DFT results

Cr2 N4 Ti1 V1 (space group Pmmm), P = 6 GPa; r2SCAN; lattice constant a 2.940 Å; lattice constant b 4.167 Å; lattice constant c 5.885 Å; density 5.961 g/cm³; mean distance to the nearest neighbour 2.075 Å; shortest distance from N to its first shell of neighbours 2.066 Å
C1 N1 Ti1 V1 (space group R3m); optB88-vdW; density of states within about 0.2 eV of the Fermi level 0.440 states/eV per atom; mean Fermi velocity 4.118 10⁵ m/s
Ga1 In4 Ti5 (space group P4/mmm), [110] axis strained uniaxially by +3%; LDA; density of states within about 0.2 eV of the Fermi level 0.883 states/eV per atom
Ti3 W1 (space group Immm); PBEsol; bulk modulus 143 GPa
VPO5 (space group P42/mbc), +2% uniaxial strain along [001], other dimensions held; PBEsol; lowest optical phonon at the zone centre (negative if imaginary) 37.59 cm⁻¹; mean electronic relative permittivity 4.075; long-wavelength refractive index (mean over directions) 2.019; birefringence (extraordinary less ordinary index) 0.192
Co1 Cu4 Ni3 (space group P-4m2); LDA; density of states within about 0.2 eV of the Fermi level 1.109 states/eV per atom; spin polarisation near the Fermi level -63.95 %; shear modulus (Hill average) 84.19 GPa; Young's modulus (Hill average) 224.1 GPa; elastic constant C11 282.7 GPa; elastic constant C12 186.7 GPa
Hg1 Mg3 N2 O1 (space group P4/mmm); CHGNet 0.3.0 (machine-learned potential); volume 12.0 Å³/atom
cubic inverse perovskite Ca3GeO, (001)-plane biaxial strain: +2%; HSE06; computed smallest direct gap 0.385 eV [lab value: Ca3GeO (Imma): optical gap 0.8 eV (from a Tauc plot for a direct gap, at room temperature, by diffuse reflectance, on a pressed powder)]
Au1 Bi1 S2 (space group R-3m); SevenNet-0 (machine-learned potential); lowest optical phonon at the zone centre (negative if imaginary) -53.82 cm⁻¹
Co1 Ge2 Ni1 Si2 (space group R3m), (0001)-plane biaxial strain: +2%; r2SCAN; density of states within about 0.2 eV of the Fermi level 0.204 states/eV per atom; energy relative to the unstrained cell 8.963 meV/atom; mean in-plane stress, positive in tension 5.258 GPa
KLaS2 (space group R-3m); PBEsol+D3; hole mass (harmonic mean over directions) 0.753 m_e
Cu3 Ni2 Ru1 (space group Pm); HSE06 (remark: doubtful: it includes the strain energy of another functional's geometry); formation energy 0.19 eV/atom
Al1 As1 P1 Sb1 (space group Cm); r2SCAN; density 4.251 g/cm³; mean distance to the nearest neighbour 2.462 Å; lattice constant a 19.71 Å; lattice constant b 3.960 Å; lattice constant c 8.223 Å; β of the conventional cell 111.6 °
monoclinic benzene (C6H6); r²SCAN+rVV10; electron effective mass 1.50 m_e
Al1 Cd8 (space group I4/mmm); PBEsol; bulk modulus 61 GPa
Ag2 Au1 Bi1 Sn1 (space group P3m1); PBEsol (remark: without LO-TO splitting); highest zone-center phonon 140 cm-1
N10 Ta3 V3 (space group Amm2), (001)-plane biaxial strain: -0.5%; r2SCAN; hole mass (harmonic mean over directions) 0.433 m_e; energy relative to the unstrained cell 0.779 meV/atom; mean in-plane stress, positive in tension -1.839 GPa
Al1 Ca1 In2 Mn1 (space group P4/mmm), with the lattice vectors of BaMnAlIn2; r2SCAN (remark: doubtful); density of states within about 0.2 eV of the Fermi level 0.391 states/eV per atom; largest spin moment on one atom 2.512 μB
Ba2 Mn1 O3 (space group P-3m1); PBEsol; magnetic moment 0.83 μB/atom
Cd1 Mg1 S2 (space group P3m1), with the lattice vectors of MgZnS2; r2SCAN; hole mass (harmonic mean over directions) 0.589 m_e
O2 S2 Sr2 Zr1 (space group I4/mmm); TASK; electron effective mass 0.81 m_e
Ag4 Hf1 Sc5 (space group P4/mmm); AM05; computed band gap 0.00 eV
CaTiSeO6 (space group P-31c); PBEsol; formation energy -2.15 eV/atom
Al1 Bi1 H1 K1 (space group P3m1); r²SCAN50; computed band gap 3.59 eV
As1 B3 P2 (space group Pmm2); GLLB-SC; electron effective mass 0.31 m_e
Cu3 Fe1 Hf4 (space group Pmmm); PBEsol; volume 15.9 Å³/atom
Bi2 Se2 Te1 (space group R3m); HSE06+D3(BJ); volume 28.8 Å³/atom [lab value: Bi2 Se2 Te1 (R-3m): volume 29.43 Å³/atom (diffraction)]
Sc3NiZn2 (space group P-3m1), on the lattice of Sc3PtZn2; PBEsol+DMFT; largest lasting moment of a d shell in the paramagnet 0.095 μB; largest instantaneous moment of a d shell 1.022 μB; mass enhancement of the quasiparticles 1.075
As4 Hf4 Ir1 Rh3 (space group P-43m); r2SCAN; lattice constant a 6.050 Å; density 11.36 g/cm³; mean distance to the nearest neighbour 2.617 Å
ScSeF (space group P63mc); PET-MAD-S 1.6 (machine-learned potential); formation energy -2.83 eV/atom
In3 N4 Y1 (space group Pm-3m); r2SCAN; longitudinal speed of sound in a polycrystal 6.465 km/s; transverse speed of sound in a polycrystal 3.773 km/s; elastic Debye temperature 526.5 K
Ge1 O8 Zr3 (space group I-42m), P = 4.5 GPa; HSE06; computed smallest direct gap 6.049 eV; hole mass (harmonic mean over directions) 1.866 m_e